Volume: calculated and measured

C5H10N2O6 (P21): calculated: HSE06+D3(BJ) 9.055 Å³/atom; rVV10 8.773 Å³/atom; r2SCAN+D3(BJ) 8.673 Å³/atom; r2SCAN+rVV10 8.54 Å³/atom | measured: 9.01 Å³/atom (80 K, diffraction)
ThSe (Fm-3m): calculated: r²SCAN 26.24 Å³/atom; PBE 26.23 Å³/atom; r2SCAN+rVV10 25.96 Å³/atom; PBEsol 25.31 Å³/atom | measured: 25.35 Å³/atom (diffraction)
Sn2O(C4O4)·H2O (C2/m): calculated: r2SCAN+rVV10 12.24 Å³/atom | measured: 12.73 Å³/atom (diffraction)
Ba7Sc6Al2O19 (P63/mmc): calculated: r²SCAN 15.12 Å³/atom | measured: 15.13 Å³/atom (diffraction)